Computed values

Formula, Space group, Case, Functional, Result, expt.
RbV3TaO9, "Pmn21, No. 31", -, PBE+U, average volume per atom 13.3 Å3/atom, -
titanium nitride, -, -, r2SCAN, average volume per atom 9.5 Å3/atom, volume 9.51 Å³/atom (diffraction)
Al2SeS, P-6m2, -1.2% biaxial strain in the (0001) plane, PBE+D3(BJ), strain along the (0001) plane normal 0.605 %, -
IrCoSi2, "Pmn21, No. 31", -, LDA, average volume per atom 12.5 Å3/atom, -